{"compound": "triclinic TaWO5(ClO2)", "space_group": "P-1, no. 2", "method": "r2SCAN+rVV10", "remark": "without LO-TO splitting", "highest zone-center phonon frequency [cm-1]": 1007}
{"compound": "tetragonal BaMgPF", "space_group": "P4/nmm, no. 129", "method": "r2SCAN meta-GGA", "remark": "without LO-TO splitting", "highest zone-center phonon frequency [cm-1]": 375}
{"compound": "KNaO", "space_group": "P4/nmm", "method": "r2SCAN+rVV10", "remark": "without LO-TO splitting", "highest zone-center phonon frequency [cm-1]": 346}
{"compound": "monoclinic Lu4(BO3)2(CO3)3", "space_group": "C2/c, no. 15", "method": "r2SCAN meta-GGA", "remark": "without LO-TO splitting", "highest zone-center phonon frequency [cm-1]": 1618}
{"compound": "cubic Y3ScO6", "space_group": "Ia-3, no. 206", "method": "r2SCAN meta-GGA", "remark": "without LO-TO splitting", "highest zone-center phonon frequency [cm-1]": 605}
{"compound": "rhombohedral Na4SrAs2", "space_group": "R-3m, no. 166", "method": "r2SCAN+rVV10", "remark": "without LO-TO splitting", "highest zone-center phonon frequency [cm-1]": 234}
{"compound": "monoclinic LiBi3S5", "space_group": "C2/m, no. 12", "method": "r2SCAN+rVV10", "remark": "without LO-TO splitting", "highest zone-center phonon frequency [cm-1]": 366}
{"compound": "orthorhombic germanium(II) selenide (GeSe)", "space_group": "Cmcm, no. 63", "observed": "GeSe (gamma, hexagonal layered, P63mc): highest zone-centre phonon 269 cm⁻¹ (Raman spectroscopy)", "method": "r2SCAN+rVV10", "remark": "without LO-TO splitting", "highest zone-center phonon frequency [cm-1]": 216}
{"compound": "orthorhombic mercury(II) sulfate (HgSO4)", "space_group": "Pmn21, no. 31", "method": "r2SCAN+D4", "remark": "without LO-TO splitting", "highest zone-center phonon frequency [cm-1]": 1134}
{"compound": "orthorhombic GeSO4", "space_group": "Pnma, no. 62", "method": "HSE06 hybrid DFT", "remark": "without LO-TO splitting", "highest zone-center phonon frequency [cm-1]": 1211}
{"compound": "trigonal NaLi3(SO4)2", "space_group": "P-3, no. 147", "method": "r2SCAN meta-GGA", "remark": "without LO-TO splitting", "highest zone-center phonon frequency [cm-1]": 1204}
{"compound": "orthorhombic thallium monoiodide (TlI)", "space_group": "Cmcm, no. 63", "method": "r2SCAN+rVV10", "remark": "without LO-TO splitting", "highest zone-center phonon frequency [cm-1]": 73}
{"compound": "triclinic Na2TiO3", "space_group": "P-1, no. 2", "method": "HSE06 hybrid DFT", "remark": "without LO-TO splitting", "highest zone-center phonon frequency [cm-1]": 663}
{"compound": "double perovskite Sr2AlTaO6", "space_group": "Fm-3m", "method": "r2SCAN meta-GGA", "remark": "without LO-TO splitting", "highest zone-center phonon frequency [cm-1]": 868}
{"compound": "tetragonal barium squarate (BaC4O4)", "space_group": "I41/a, no. 88", "method": "r2SCAN meta-GGA", "remark": "without LO-TO splitting", "highest zone-center phonon frequency [cm-1]": 1814}
{"compound": "orthorhombic BiCd2O2(AsO4)", "space_group": "Cmc21, no. 36", "method": "r2SCAN meta-GGA", "remark": "without LO-TO splitting", "highest zone-center phonon frequency [cm-1]": 823}
{"compound": "monoclinic tungsten(VI) dioxydibromide (WO2Br2)", "space_group": "Cc, no. 9", "method": "r2SCAN+rVV10", "remark": "without LO-TO splitting", "highest zone-center phonon frequency [cm-1]": 962}
{"compound": "tetragonal LiBeN", "space_group": "P4/nmm, no. 129", "method": "r2SCAN meta-GGA", "remark": "without LO-TO splitting", "highest zone-center phonon frequency [cm-1]": 911}
{"compound": "NbO2(OCN)", "space_group": "P21", "method": "r2SCAN+rVV10", "remark": "without LO-TO splitting", "highest zone-center phonon frequency [cm-1]": 2332}
{"compound": "α-sodium orthophosphate", "space_group": "P-421c, no. 114", "method": "r2SCAN meta-GGA", "remark": "without LO-TO splitting", "highest zone-center phonon frequency [cm-1]": 1099}
{"compound": "monoclinic Cu2TeS3", "space_group": "Cc, no. 9", "method": "r2SCAN+rVV10", "remark": "without LO-TO splitting", "highest zone-center phonon frequency [cm-1]": 344}
{"compound": "tetragonal CaZrN2", "space_group": "I41/amd, no. 141", "method": "r2SCAN meta-GGA", "remark": "without LO-TO splitting", "highest zone-center phonon frequency [cm-1]": 543}
{"compound": "trigonal RbTi2N3", "space_group": "P-3m1, no. 164", "method": "DFT (PBEsol)", "remark": "without LO-TO splitting", "highest zone-center phonon frequency [cm-1]": 659}
{"compound": "NaSbF6", "space_group": "R-3", "method": "r2SCAN+rVV10", "remark": "without LO-TO splitting", "highest zone-center phonon frequency [cm-1]": 652}
{"compound": "tetragonal LiLuO2", "space_group": "I41/amd, no. 141", "method": "r2SCAN meta-GGA", "remark": "without LO-TO splitting", "highest zone-center phonon frequency [cm-1]": 525}
{"compound": "tetragonal actinium oxybromide (AcOBr)", "space_group": "P4/nmm, no. 129", "method": "r2SCAN+D4", "remark": "without LO-TO splitting", "highest zone-center phonon frequency [cm-1]": 433}
{"compound": "NaLiY2O4", "space_group": "C2", "method": "r2SCAN meta-GGA", "remark": "without LO-TO splitting", "highest zone-center phonon frequency [cm-1]": 456}
{"compound": "defect chalcopyrite zinc gallium telluride", "method": "r2SCAN+rVV10", "remark": "without LO-TO splitting", "highest zone-center phonon frequency [cm-1]": 217}
{"compound": "monoclinic SrMgZn4P4", "space_group": "P21/m, no. 11", "method": "r2SCAN meta-GGA", "remark": "without LO-TO splitting", "highest zone-center phonon frequency [cm-1]": 342}
{"compound": "LuNbO4", "space_group": "P2/c", "method": "r2SCAN meta-GGA", "remark": "without LO-TO splitting", "highest zone-center phonon frequency [cm-1]": 807}
{"compound": "monoclinic TaO2(CNO)", "space_group": "C2/m, no. 12", "method": "r2SCAN+rVV10", "remark": "without LO-TO splitting", "highest zone-center phonon frequency [cm-1]": 2292}
{"compound": "β-NaLiSO4", "space_group": "P31c", "method": "r2SCAN meta-GGA", "remark": "without LO-TO splitting", "highest zone-center phonon frequency [cm-1]": 1219}